PET-OMAD-S (machine-learned potential) predicts that AuScGe (space group P63mc) (+1% biaxial strain parallel to (0001)) has a ΔE vs. the undeformed cell of 3.130 meV per atom and a mean biaxial stress (tension positive) of 2.733 GPa.
PBEsol predicts that hexagonal zinc sulfide (-2% [0001] uniaxial strain) has an average electron effective mass of 0.18 mₑ. Experimentally, unstrained ZnS (P63mc) has an electron mass of 0.28 m_e (experimental value quoted from Madelung's 1992 compilation).